First-principles data

| Compound | Symmetry | System | Method | Remark | Result | lab value |
|---|---|---|---|---|---|---|
| half-Heusler HfCoSb | F-43m | interstitial H | r²SCAN with HSE06 band edges | - | transition level above valence band (+1/-1) 1.20 eV; transition level below conduction band (+1/-1) 0.28 eV | - |
| zinc-blende CdTe | - | defect pair of an In-on-Cd substitution and a Ga-on-Cd substitution | HSE | - | binding energy (positive if they attract) (Fermi level at the valence band's top) -0.31 eV; binding energy (positive if they attract) (Fermi level at mid-gap) -0.31 eV; binding energy (positive if they attract) (Fermi level at the conduction band's bottom) 0.02 eV; binding energy (positive if they attract) (between neutral defects) 0.02 eV | - |
| Al0.509Ga0.491As | F-43m, No. 216 | random alloy | r²SCAN | - | volume 23 Å³ per atom | - |
| ordered GeSe0.5S0.5 (001) | P21/m, No. 11 | Ge termination above Se, from the bulk band edges | r²SCAN+rVV10 | - | ionization potential 4.9 eV | GeSe0.5S0.5 (alloy, Pnma): ionisation energy 5.6 eV (XPS) |
| 4H-SiC | - | Li_i migration, q = +1 | RPA+ on HSE06's orbitals | this method missed its lab check | migration barrier (within the (0 0 1) plane) 2.01 eV | - |
| In3Te4 | R-3m, No. 166 | neutral Te vacancy, 6c site (0, 0, 0.13), under Te-rich conditions | r²SCAN+rVV10 | - | unrelaxed formation energy 1.91 eV | - |
| bulk 2H-WSe2 | P63/mmc, No. 194 | B_i migration, q = +1 | HSE | - | migration barrier (within the (0 0 1) plane) 0.96 eV | - |
| bixbyite In2O3 | Ia-3 | C on O's site next to interstitial F | HSE | C_O–F_i(+3) can rearrange into a lower defect; C_O–F_i(+3) may not be converged; C_O(+6) may not be converged; F_i can rearrange into a lower defect | binding energy (positive if they attract) (Fermi level at mid-gap) 1.19 eV | - |
| LaAs2P3 | P21/m, No. 11 | C-on-P substitution, Wyckoff position 4f (0.38, 0.59, 0.02) | r²SCAN with HSE06 band edges | - | transition level above valence band (0/-1) 0.02 eV; transition level below conduction band (0/-1) 0.07 eV | - |
| Ta3Al2C | P4132 | dilute Hf solute | r²SCAN | it replaces Ta; with a chemical potential of -0.3 eV for the replaced atom | heat of solution from its element -0.45 eV | - |
| LaErS3 (10-3) | P21/m, No. 11 | S termination above Er, ErS, LaS and S, from the bulk band edges | HSE | 4f levels left out | ionization potential 5.9 eV | - |
| m-ZrO2 | - | defect pair of a H interstitial and a Ca-on-Zr substitution | HSE | - | metastable transition level above valence band (0/-1) 0.69 eV; metastable transition level below conduction band (0/-1) 4.52 eV; metastable transition level above valence band (-2/-3) 2.81 eV; metastable transition level below conduction band (-2/-3) 2.39 eV | - |
| beta-Ga2O3 | C2/m | C on O's site next to In on Ga's site | HSE | C_O–In_Ga(+4) may not be converged | binding energy (positive if they attract) (C_O(+4) + In_Ga(0) → C_O–In_Ga(+4)) -0.46 eV | - |
| YScN2 (10-17) | R-3m, No. 166 | half a layer of Sc termination above N, from the bulk band edges | r²SCAN | - | electron affinity 2.5 eV | - |
| V2O5 | C2/m | N on O's site, site 4i at 0.32 0 1.0 | r²SCAN+rVV10 with HSE06 band edges | - | unpaired electrons (charge +3) 0.00; unpaired electrons (charge +2) 1 | - |
| BaBi2B4O10 (010) | P21/c, No. 14 | half a layer of O termination above O, BaBO2, B, BO, Bi, O, Bi, BO, 2 O, 2 O, BO, Bi, O, Bi, BO, B, BaBO2, O and 4 O, from the bulk band edges | r²SCAN | - | electron affinity 2.6 eV | - |
| La8CN3 | C2/m, No. 12 | - | r²SCAN+rVV10 | - | nearest neighbours (La–N) 2.56 Å; nearest neighbours (La–C) 2.58 Å | - |
| Nb21S8 | I4/m, No. 87 | neutral S vacancy, S-rich environment, lattice site 8h, frac. coords 0.06 0.14 0 | r²SCAN | - | formation energy 3.5 eV | - |
| HfCo2Si2 (101) | I4/mmm, No. 139 | Si termination above Co | r²SCAN | - | surface energy 2.7 J/m² | - |
| YCoC2 | Amm2 | (011) surface, ending in Y over C | r²SCAN | - | work function 2.2 eV | - |
| BaMn3(P2O7)2 | P21/c | (010) surface, ending in O (out of MnO3) over PO, O, MnO2 (out of MnO3) and O | r²SCAN+U | - | filled surface states above valence top 0.56 eV; tensile surface stress averaged over directions 0.2 N/m | - |
| MnAlSi (001) | I4mm, No. 107 | Si termination above Mn | r²SCAN | - | work function 4.4 eV | - |
| Ta3SiC2 | P63/mmc | (0001) surface, ending in Ta over C and, on the other side, ending in Si over Ta | r²SCAN | - | mean surface energy 2.58 J/m²; mean tensile surface stress averaged over directions 4.5 N/m | - |
| LaCr4Al8 | I4/mmm | (110) surface, ending in 2 Cr over 2 Al | r²SCAN | - | work function 4.0 eV | - |
| cubic double perovskite Sr2CrReO6 (110) | - | half a layer of O termination above Sr2CrReO2 | r²SCAN | - | moment within spheres of topmost atoms (Cr) 2.25 μB; moment within spheres of topmost atoms (Re) 0.32 μB | - |
| AlB2-type YSi2 | - | dilute In solute | r²SCAN | it replaces Si | heat of solution at saturation 0.58 eV; change of volume 14.0 Å³ per solute atom; strongest binding with a neighbouring vacancy 0.49 eV | - |
| Nd2HgO4 (311) | C2/m, No. 12 | NdO termination above O, from the bulk band edges | r²SCAN | 4f levels left out | electron affinity 2.4 eV | - |
| quartz (SiO2) | P3221, No. 154 | defect pair of a Sn-on-Si substitution and a N-on-O substitution | HSE | - | net spin moment (charge 0) 1 μB | - |
| barium tetragermanate-type BaSi4O9 | P321, No. 150 | Cl-on-O substitution, 6g site at (0.11, 0.79, 0.33) | DD-RSH-CAM | further charges may be stable | transition level above valence band (+1/-1) 7.02 eV; transition level below conduction band (+1/-1) 1.68 eV | - |
| InGaZnO4 | P2/m | Hf on In's site next to Si on Ga's site, an ordered alloy | HSE | - | binding energy (positive if they attract) (Fermi level at the valence band's top) -0.13 eV; binding energy (positive if they attract) (Fermi level at mid-gap) -0.13 eV; binding energy (positive if they attract) (Fermi level at the conduction band's bottom) -0.13 eV; binding energy (positive if they attract) (between neutral defects) -0.13 eV | - |
| LaZrNi2Ge2 (10-10) | P-3m1, No. 164 | NiGe termination above LaZr | r²SCAN | - | outer atoms move out from slab middle (Ni) -0.30 Å; outer atoms move out from slab middle (Ge) -0.09 Å | - |
| Y3CuGeS7 | P63, No. 173 | Y vacancy | r²SCAN with HSE06 band edges | further charges may be stable | emission width at 300 K (electron capture at charge -2) 0.34 eV | - |